formula & space group & case & functional & remark & result & experiment \\
\hline
Si5H10N2Te2 & C2/c & at 6 GPa & TPSSh & - & theoretical smallest valence-to-conduction band gap at the same k-point 2.583 eV & - \\
hexagonal TiCoGe & #189 & at 5 GPa & r2SCAN & - & D(E) averaged from about 0.2 eV below to about 0.2 eV above E$_{F}$ 0.581 states/eV per atom; spin polarization P close to the Fermi level 14.95 %; maximum spin magnetic moment on a single atom 0.569 Bohr magnetons & - \\
monoclinic Ga$_{4}$Al$_{2}$AsSb$_{5}$ & #5 & +1% biaxial strain in the (001) plane, other dimensions held & HSE06 & - & conduction-band effective mass 0.06 m₀ & - \\
Bi5SbS4Te5 & P3m1 & - & r2SCAN+D3(BJ) & - & formation enthalpy -0.3 eV/atom & - \\
cubic Ti$_{2}$CrRu & #225 & - & WC & - & D(E) averaged from about 0.2 eV below to about 0.2 eV above E$_{F}$ 1.008 states/eV per atom; Fermi-surface average of v$_{F}$ 3.415 10⁵ m/s; spin polarization P close to the Fermi level -71.27 %; maximum spin magnetic moment on a single atom 1.738 Bohr magnetons & - \\
delafossite CuGaO2 & R-3m & +1.12% shear strain between [1-100] and [0001] & PBEsol+D3 & - & theoretical E$_{gap}$ 0.9 eV & unstrained CuGaO2 (R-3m): band gap = 2.55 eV (powder, optical absorption) \\
Fe3Co2 & C2/c & - & PBEsol & - & formation enthalpy 0.0 eV/atom & - \\
monoclinic AuIn & #11 & - & PET-MAD-S 1.6 (machine-learned potential) & - & G$_{VRH}$ 18.19 GPa; aggregate Young's modulus Y (VRH) 50.48 GPa; Voigt-Reuss-Hill Poisson ratio ν$_{VRH}$ 0.388; polycrystalline longitudinal sound velocity 2.853 km s⁻¹; polycrystalline transverse sound velocity 1.223 km s⁻¹; θ$_{D}$ from the mean sound velocity 148.5 K & - \\
rhombohedral Ga$_{5}$N$_{2}$PSb$_{2}$ & #160 & at 2.5 GPa & BEEF-vdW & - & volume 20 Å^3/atom & - \\
cubic Au$_{2}$Sn$_{3}$Pb & #224 & - & LDA & - & lowest zone-center optical phonon frequency (negative if imaginary) 36.73 cm-1 & - \\
orthorhombic InGa$_{2}$P$_{2}$Sb & #44 & +0.5% biaxial strain in the (010) plane & r2SCAN & - & maximum first-shell Sb–neighbour separation r$_{max}$ 2.759 angstrom; out-of-plane strain ε$_{⊥}$ for the (010) orientation -0.272 % & - \\
tetragonal SrAu$_{3}$Ga & #107 & - & WC & - & D(E) averaged from about 0.2 eV below to about 0.2 eV above E$_{F}$ 0.384 states/eV per atom & - \\
rhombohedral Cd$_{5}$Mg$_{2}$Te$_{7}$ & #160 & -2.4% uniaxial strain along [0001], other dimensions held & PBEsol & - & theoretical smallest valence-to-conduction band gap at the same k-point 0.984 eV & - \\
rhombohedral BeCd$_{4}$S$_{5}$ & #160 & - & r2SCAN & - & ρ 4.420 g/cc; mean distance to the closest neighbouring atom 2.411 angstrom; lattice parameter along the a axis 4.010 angstrom; c 50.08 angstrom; ⟨d$_{NN}$⟩ (Cd site, 4-fold coordination) 2.520 angstrom & - \\
monoclinic Hf$_{3}$Si$_{5}$Ge & #5 & - & r2SCAN & - & formation enthalpy -0.4 eV/atom & - \\
MgYRh2Sn2 & P-3m1 & - & LDA & - & D(E) averaged from about 0.2 eV below to about 0.2 eV above E$_{F}$ 0.459 states/eV per atom & - \\
RbNiO6I & P312 & at 3 GPa & PBEsol & - & median energy of optical excitations 3.657 eV & - \\
tetragonal CoNi$_{8}$ & #139 & - & EAM (force field) & without LO-TO splitting & highest optical phonon frequency at Γ 275 cm-1 & - \\
cubic Fe$_{2}$CrMn & #225 & - & PBEsol & - & net spin moment 1.2 Bohr magnetons per atom & - \\
ZnCdMnNbO6 & P1 & spins alternating (001) planes & r2SCAN+rVV10 & - & net spin moment 0.0 Bohr magnetons per atom & - \\
cubic V$_{6}$MnCo & #200 & - & SevenNet-l3i5 (machine-learned potential) & - & B$_{0}$ 220 GPa & - \\
FeCo4Ga3 & P4/mmm & - & PET-OMat-S (machine-learned potential) & - & B$_{0}$ 173 GPa & - \\
monoclinic Ba$_{3}$Bi$_{2}$P$_{4}$ & #15 & - & HSE06 & - & theoretical E$_{gap}$ 0.9 eV & - \\
Ta4ZrC4 & I4/m & - & PET-MAD-S 1.6 (machine-learned potential) & - & volume 13 Å^3/atom & - \\
monoclinic C$_{14}$H$_{8}$S$_{6}$ & #14 & at 1 GPa & vdW-DF-cx & - & conduction-band effective mass 2.10 m₀ & - \\
BaCuMnSe3 & P21/m & - & PBEsol & - & formation enthalpy -0.9 eV/atom & - \\
monoclinic Cd$_{4}$Zn$_{2}$S$_{3}$Se$_{3}$ & #12 & - & r2SCAN & - & ρ 6.178 g/cc; mean distance to the closest neighbouring atom 2.648 angstrom; lattice parameter along the a axis 20.15 angstrom; unit-cell parameter b 3.810 angstrom; c 6.788 angstrom; conventional unit cell angle β 109.6 deg & - \\
Co2Pt2Ni & Imm2 & - & PET-OMat-S (machine-learned potential) & - & volume 13 Å^3/atom & - \\
tetragonal LaMn$_{2}$In$_{2}$B & #123 & on the lattice of LaRu2In2B & r2SCAN & - & mean distance to the closest neighbouring atom 2.485 angstrom; ⟨d$_{NN}$⟩ (Mn site, 2-fold coordination) 2.155 angstrom & - \\
tetragonal Cd$_{4}$SnS$_{5}$ & #139 & - & AM05 & - & theoretical E$_{gap}$ 0.0 eV & - \\
tetragonal LaSb$_{2}$O$_{4}$Cl & #123 & - & r2SCAN & without LO-TO splitting & highest optical phonon frequency at Γ 534 cm-1 & - \\
Cd2HgZnTe4 & Cm & - & B1WC & - & theoretical E$_{gap}$ 1.1 eV & - \\